At the CHGNet 0.3.0 (machine-learned potential) level, cubic Laves phase Ir₂Sc shows a volume of 17.0 Å³ per atom. When it is measured, the volume is 16.53 Å³/atom (diffraction).